- NaCo2P2 (space group I4/mmm): r2SCAN atomic volume 15.3 Å^3/atom
- SrCu$_2$O$_2$ (space group I4$_1$/amd): r2SCAN ρ 5.61 g cm⁻³, energy relative to competing phases 22 meV atom⁻¹, cohesion energy 4.58 eV atom⁻¹; vs lab value: density 5.54 g/cm³ (single crystal, X-ray density, X-ray diffraction)
- SbPSe$_3$ (space group Cc): r2SCAN+rVV10 formation energy per atom -0.11 eV atom⁻¹
- CaMnZnP$_2$ (space group P2/m): r2SCAN ρ 3.85 g cm⁻³, energy relative to competing phases -6 meV atom⁻¹, cohesion energy 3.63 eV atom⁻¹
- SrPoF$_6$ (space group R-3), window: 120 400: PBEsol maximum zone-center phonon frequency without the nonanalytic correction 506 cm^-1
- Li$_3$SbS$_4$ (space group Pmn2$_1$): r2SCAN+rVV10 ρ 2.61 g cm⁻³, energy relative to competing phases -22 meV atom⁻¹, cohesion energy 3.48 eV atom⁻¹
- rock salt ThGe: r2SCAN formation energy per atom -0.92 eV atom⁻¹
- LiSnSe$_2$ (space group I4$_1$/amd): r2SCAN+rVV10 atomic volume 21.9 Å^3/atom
- Ba3CaMoO7 (space group P2/m): r2SCAN atomic volume 16.0 Å^3/atom
- Ca$_2$InN (space group Cmcm): PBEsol formation energy per atom -0.76 eV atom⁻¹
- LiVN$_2$ (space group I-42d): HSE06 calculated E$_g$ 2.32 eV
- SnSe$_2$ (space group R-3m), temperature: 300, bands: hse06, carriers: electrons, doping: 19: strained cells' stresses (r2SCAN+rVV10) longitudinal modulus C$_L$ as entered in AMSET 55 GPa
- thortveitite-type Ca$_2$As$_2$O$_7$ (space group C2/m): G0W0@r2SCAN (with r2SCAN's spin-orbit coupling added) calculated G0W0+SOC direct band gap 6.99 eV, calculated energy difference between the lowest direct and fundamental quasiparticle gaps (G₀W₀ including spin–orbit coupling) 0.00 eV
- Ca4Bi2O (space group I4/mmm): r2SCAN formation energy per atom -1.73 eV atom⁻¹
- KYS2 (space group R-3m): r2SCAN atomic volume 25.9 Å^3/atom; vs lab value: volume 25.54 Å³/atom (293 K, diffraction)
- K2NiF6 (space group Fm-3m): r2SCAN, of the electrons alone, at long wavelengths birefringence 0.000, optical index n 1.534
- dolomite-type CaSn(BO$_3$)$_2$: r2SCAN formation energy per atom -2.63 eV atom⁻¹
- NbOCl$_3$·H$_2$O (space group P2$_1$/m): r2SCAN atomic volume 19.0 Å^3/atom
- NbVO$_5$ (space group P4): r2SCAN atomic volume 13.3 Å^3/atom
- ordered Sr$_{0.5}$Ca$_{0.5}$TiO$_3$ (space group Ama2): r2SCAN+rVV10 mean refractive index change per unit pressure 7.95 10⁻³ per GPa, max. stress optical coefficient (SOC) 22.4 per TPa, maximum acousto-optical figure of merit n⁶p²/(ρv³) for longitudinal sound waves 55.2 10⁻¹⁵ s³/kg, max. Brillouin FOM (n⁷p²/ρv) 576.7 10⁻⁹ m² s/kg
- Cs$_3$Na$_2$GeP$_3$ (space group P-62m), temperature: 300: Boltzmann equation in PET-MAD, on a structure that the potential relaxed and DFT didn't average κ$_L$ at 300 K (MLIP, BTE) 1.47 W m-1 K-1, MLIP-BTE lattice thermal conductivity κ$_L$ in the best-conducting direction at 300 K 1.55 W m-1 K-1, smallest eigenvalue of κ$_{lat}$ (ML potential, phonon BTE, T = 300 K) 1.31 W m-1 K-1, ratio of maximum to minimum directional lattice thermal conductivity at 300 K from the Boltzmann transport equation with a machine learning interatomic potential 1.19, mean phonon thermal conductivity κ$_{ph}$ at 300 K for isotopically pure material (Boltzmann transport, machine-learned force field) 1.48 W m-1 K-1, mean ratio of phonon linewidth to phonon frequency at 300 K from the Boltzmann equation with MLIP force constants 3.6 %
- LaCoGe3 (space group I4mm): r2SCAN ρ 7.43 g cm⁻³, energy relative to competing phases -52 meV atom⁻¹, cohesion energy 4.63 eV atom⁻¹, Fermi-level density of states 0.35 per eV per atom
- PbMgTa$_2$O$_6$ (space group R3), wavelength: 633, thickness: 200: PBEsol polarised reflectance contrast ΔR at 633 nm 7 points
- AgGaGeSe$_4$ (space group I-4): r2SCAN+rVV10 ρ 5.41 g cm⁻³, cohesion energy 3.45 eV atom⁻¹; vs lab value: AgGaGeSe4 (tetragonal, I-42d): density 5.389 g/cm³ (calculated from X-ray cell)